- Ga2InN3 (space group P-3m1, No. 164), +1% uniaxial strain along [11-20]: DFT (PBE) theoretical min. direct gap 1.029 eV
- Al2LuO6Y (space group R3, No. 146): HSE06@PBE theoretical min. direct gap 7.083 eV
- Na3PS4 (space group P-421c, No. 114), at 3 GPa: DFT (LDA) theoretical min. direct gap 1.837 eV; vs lab value: Na3PS4 (P-421c) at ambient pressure: band gap = 4.05 eV (powder, UV-vis diffuse reflectance)
- rocksalt GeTe: hybrid DFT (HSE06) theoretical min. direct gap 0.580 eV
- CaO6PbTi2 (space group P4/mmm, No. 123): DFT (PBE) theoretical min. direct gap 1.633 eV
- alpha-cristobalite O2Si (space group P41212, No. 92): B3LYP theoretical min. direct gap 7.533 eV; vs lab value: O2Si (P42/mnm): optical gap = 8.75 eV (single crystal, 290 K, optical absorption threshold)
- Lu2Si2O7 (space group Fd-3m): DFT (PBEsol) theoretical min. direct gap 5.197 eV; vs lab value: Lu2Si2O7 (C2/m): optical gap = 7.15 eV (10 K, exciton peak in synchrotron VUV luminescence excitation)
- Al2AsIn2P3 (space group Pm, No. 6), on the lattice of In2Al2P3Sb: hybrid DFT (HSE06) theoretical min. direct gap 1.533 eV
- SnSi (space group F-43m), -4.5% biaxial strain in the (111) plane, other dimensions held: DFT (PBE) theoretical min. direct gap 0.968 eV
- half-Heusler HfNiSn, -4.5% uniaxial strain along [111], other dimensions held: optB88-vdW theoretical min. direct gap 0.925 eV
- MgTe (space group P63mc, No. 186), +1% uniaxial strain along [11-20]: DFT (PBE) theoretical min. direct gap 2.463 eV; vs lab value: unstrained MgTe (F-43m): band gap = 3.6 eV
- AgBiF4 (space group R-3m), on the lattice of NaBiF4: PBE+D3 theoretical min. direct gap 2.447 eV